Calculated properties

Crystal	Symmetry	Case	experiment	Theory	Result
V2MoTc	Fm-3m	-	-	r²SCAN	bulk modulus 256 GPa
Zr₆C₂ON₂	C2/m, #12	-	-	r²SCAN	magnetic moment 0.0 μB per atom
K₃MoO₄	P2₁/c, #14	temperature: 300	-	r2SCAN+U	share of the heat-carrying phonons' scattering that is by four-phonon collisions at 300 K by the Boltzmann equation in r2SCAN+U 25.8 %; free path beyond which half of the heat is carried at 300 K by the Boltzmann equation in r2SCAN+U 3.9 nm
Cs₂LiBi	P6₃/mmc, #194	temperature: 600, bands: hse06, carriers: holes, doping: 19	-	phonons at Γ and the response to a field (r2SCAN+rVV10)	static permittivity, as AMSET was given it 10.7; polar phonon's effective energy 13 meV
Os₄AlSi₃	R3, #146	(21̄1̄3) face	-	r²SCAN	surface energy 2.7 J/m²
GeO₂	Pnma, #62	temperature: 300	GeO2 (P42/mnm): thermal conductivity 52.9 W/(m K) (film, 1100 nm, along c, 300 K, time-domain thermoreflectance)	Boltzmann equation in PET-MAD, on a structure that the potential relaxed and DFT didn't	share of the lattice thermal conductivity that is tunnelling between modes at 300 K by the Boltzmann equation in a learned potential 2.27 %; share of the heat-carrying phonons' scattering that is by four-phonon collisions at 300 K by the Boltzmann equation in a learned potential 2.6 %; free path beyond which half of the heat is carried at 300 K by the Boltzmann equation in a learned potential 61.5 nm; lattice thermal conductivity along a at 300 K by the Boltzmann equation in a learned potential 15.25 W/(m K); lattice thermal conductivity along b at 300 K by the Boltzmann equation in a learned potential 41.69 W/(m K); lattice thermal conductivity along c at 300 K by the Boltzmann equation in a learned potential 21.05 W/(m K)
CuMoO₄	P2₁/c, #14	-	-	r2SCAN+U	density 4.35 g/cm³; energy above competing phases 26 meV/atom
ordered BeTe₀.₂₅Se₀.₇₅	P4̄3m, #215	-	-	r²SCAN	formation energy -0.8 eV per atom